Simulation summary

At the HSE06 hybrid DFT level, leiteite zinc metaarsenite shows a computed smallest direct gap of 5.03 eV.
According to HSE06 hybrid DFT, LiTaSe3 (C2, no. 5) has a computed smallest direct gap of 1.15 eV.
At the HSE06 hybrid DFT level, Th2COF2 (P-4m2, no. 115) shows a computed smallest direct gap of 2.79 eV.
At the HSE06 hybrid DFT level, CsErZnSe3 (Cmcm, no. 63) (remark: 4f levels left out) shows a computed smallest direct gap of 3.14 eV. When it is measured, the optical gap is 2.56 eV (for the face normal to the 10.9 Å axis, at an unstated temperature, by optical absorption, on a single crystal).
At the r2SCAN+rVV10 level, Ca2PI (R-3m, no. 166) shows a computed smallest direct gap of 2.19 eV.
At the HSE06 hybrid DFT level, RbSnBrCl2 (Pnma, no. 62) shows a computed smallest direct gap of 3.77 eV.
At the HSE06 hybrid DFT level, Zn2GeSe4 (I-4, no. 82) shows a computed smallest direct gap of 2.05 eV.
According to HSE06 hybrid DFT, AgBiCr2O8 (I-4, no. 82) has a computed smallest direct gap of 2.51 eV.
According to HSE06 hybrid DFT, cadmium(II) chloride (P-3m1, no. 164) has a computed smallest direct gap of 5.13 eV. Experimentally, CdCl2 (R-3m) has a band gap of 6.4 eV (single crystal, near-normal-incidence reflectance).
According to HSE06 hybrid DFT, cadmium hafnate (R-3, no. 148) has a computed smallest direct gap of 4.75 eV.
At the HSE06 hybrid DFT level, Dy2CrGeO8 (I-4m2, no. 119) (remark: 4f levels left out) shows a computed smallest direct gap of 2.75 eV.
At the HSE06 hybrid DFT level, beta-TaON (P21/c) shows a computed smallest direct gap of 3.36 eV. Experimentally, it has a smallest direct gap of 2.67 eV (powder, optical).
According to HSE06 hybrid DFT, NaTl2PO4 (P21/m, no. 11) has a computed smallest direct gap of 4.19 eV.
According to HSE06 hybrid DFT, CrUO5(SO4) (P21/c, no. 14) has a computed smallest direct gap of 3.76 eV.
At the r2SCAN meta-GGA level, NaCaVO4 (Cmcm) shows a computed smallest direct gap of 4.11 eV.
According to HSE06 hybrid DFT, ScInSb2O8 (C2/c, no. 15) has a computed smallest direct gap of 3.96 eV.
According to HSE06 hybrid DFT, Pb5Cr2V2O16 (C2, no. 5) has a computed smallest direct gap of 3.35 eV.
According to HSE06 hybrid DFT, cesium nonachlorodibismuthate (R3m, no. 160) has a computed smallest direct gap of 4.57 eV. In experiments on Cs3Bi2Cl9 (Pnma), the smallest direct gap is 4.42 eV (295 K, continuum onset).
At the HSE06 hybrid DFT level, SnBO3 (R-3, no. 148) shows a computed smallest direct gap of 4.67 eV.
According to HSE06 hybrid DFT, RaWS4 (I-4, no. 82) has a computed smallest direct gap of 2.86 eV.
According to HSE06 hybrid DFT, ZnP2H2 (P1, no. 1) has a computed smallest direct gap of 2.93 eV.
According to HSE06 hybrid DFT, La3CuSiS7 (P63) has a computed smallest direct gap of 2.82 eV.
At the HSE06 hybrid DFT level, Cu3Mg2SbO6 (C2/m) shows a computed smallest direct gap of 2.47 eV.
At the HSE06 hybrid DFT level, Cs2BeO2 (P21/c, no. 14) shows a computed smallest direct gap of 4.42 eV.
At the r2SCAN meta-GGA level, Cs2Ag2SnS4 (P2/c) shows a computed smallest direct gap of 1.98 eV.
According to r2SCAN meta-GGA, RbNaGe2O3 (R32) has a computed smallest direct gap of 2.27 eV.
According to HSE06 hybrid DFT, SrSn2Br6 (C2/m, no. 12) has a computed smallest direct gap of 3.63 eV.
According to r2SCAN+rVV10, TlGa(BO3)2 (R-3, no. 148) has a computed smallest direct gap of 2.98 eV.
According to HSE06 hybrid DFT, β-lithium metatitanate has a computed smallest direct gap of 5.05 eV and a volumetric mass density of 3.47 g/cm^3. When it is measured, the density is 3.412 g/cm³ (β, ceramic, biphasic sample, nominal 50 mol% Li2TiO3 in Li4SiO4, XRD Rietveld refinement).
At the HSE06 hybrid DFT level, Na2Be3S4 (P-4m2, no. 115) shows a computed smallest direct gap of 3.66 eV.
At the HSE06 hybrid DFT level, K2PdP2 (Cmcm, no. 63) shows a computed smallest direct gap of 1.89 eV.
According to r2SCAN meta-GGA, Li3BaInO4 (P42/m) has a computed smallest direct gap of 3.20 eV.